Simulation summary

With DFT (PBEsol), we obtain for a neutral Tl monovacancy (site 2 of 2) in SrTl2SnCl6 (space group R3, #146) (30-atom host supercell, chemical potentials taken from the elemental phases) an E_f of 1.78 eV.
With r2SCAN meta-GGA, we obtain for Co at the Pd position in Ti2PdIn (space group P4/mmm, #123) (substitution level 1/8) a lattice parameter along the a axis of 4.006 Å, a lattice parameter c of 4.252 Å, an average nearest-neighbor distance at the 12-coordinate dopant site of 2.825 Å and a relative change in mean atomic volume of 0.426 %.
With r2SCAN meta-GGA, we obtain for the (010) surface of Sr2GeO4 (space group P21/m) (14.6 Å film) an avg. NN distance rNN of 1.962 Å, a geometric slab thickness excluding atomic radii of 14.05 Å and a shortest interatomic distance of 1.748 Å.
Calculations on the (10-10) surface of Sc6FeSe2 (space group P-62m) (19.0 Å film) with DFT-LDA (remark: doubtful: the cells may differ in a second way, such as a distortion that only some of them made, so their differences needn't come from the stated change) yield a DOS near EF (about ±0.2 eV) of 1.063 states/eV per atom.
Calculations on Y substituting for La (9-fold site) in La4NiGa3 (space group Pmm2) (1 in 16) with r2SCAN meta-GGA yield a DOS near EF (about ±0.4 eV) of 0.892 states/eV per atom.
Calculations on a (11-20)-oriented surface of GaBNP (space group P3m1, #156) (9.5 Å thick) with MS0 (remark: doubtful: it includes the strain energy of another functional's geometry) yield a surface formation energy of 1.05 J m⁻².
Calculations on CoPtNi5 (space group R3m) with PET-OMat-S (machine-learned potential) yield a lowest zone-centre optic mode frequency (negative when imaginary) of 51.24 cm⁻¹.
Calculations on Mg substituting for Na in CsNaPH (space group P3m1) (1 in 9) with r2SCAN+D3(BJ) (remark: doubtful: the result may have an error that comes from the set-up or the analysis) yield a maximum spin magnetic moment on a single atom of 0.118 Bohr magnetons.
With HSEsol, we obtain for a (001) slab of Ba4PtP (thickness: approx. 10 Å, indexing: ordered cell, substitution: Pd for outermost Pt) a DOS near EF (about ±0.2 eV) of 0.707 states/eV per atom.
With MACE-MPA-0 (machine-learned potential), we obtain for Zr4Cu4AlGa3 (space group P-43m) an arithmetic mean of the Voigt and Reuss shear moduli of 46.36 GPa, an E_Hill of 119.7 GPa, an elastic stiffness c11 of 163.9 GPa, an elastic stiffness c12 of 60.96 GPa, an elastic stiffness c44 of 43.21 GPa and a maximum phonon frequency at Γ (simulation cell) of 247.8 cm⁻¹.
Calculations on Si at the Al position in Ni2CuAl (space group R-3m, #166) (25% Si substitution) with DFT (PBEsol) (remark: doubtful) yield a net magnetic moment of the simulation cell (spin only) of 1.127 Bohr magnetons and a maximum spin magnetic moment on a single atom of 0.287 Bohr magnetons.
With optPBE-vdW, we obtain for Ti3Pt5 (space group P4/mmm, #123) (remark: doubtful: it includes the strain energy of another functional's geometry) an E_form of -0.91 eV/atom.
Calculations on a sheet of Zr2TaS6 with r2SCAN meta-GGA (remark: doubtful) yield a DOS near EF (about ±0.4 eV) of 0.399 states/eV per atom.
Calculations on P substituting for Si (site 1 of 3) in SiO2 (space group C2/m) (1 in 12) with Hartree-Fock yield a net magnetic moment of the simulation cell (spin only) of 1 Bohr magnetons and a maximum spin magnetic moment on a single atom of 0.136 Bohr magnetons.
With AM05, we obtain for a (100)-oriented surface of TiRuAgAl (space group I-4m2, #119) (5.6 Å thick) a work function φ of 4.10 eV.
Calculations on ZrTiO4 (space group P-421m) with GW (G₀W₀@r2SCAN) yield a computed Eg of 3.93 eV. Experimentally, ZrTiO4 (alloy, Pbcn) has a band gap of 3.65 eV (diffuse reflectance at room temperature).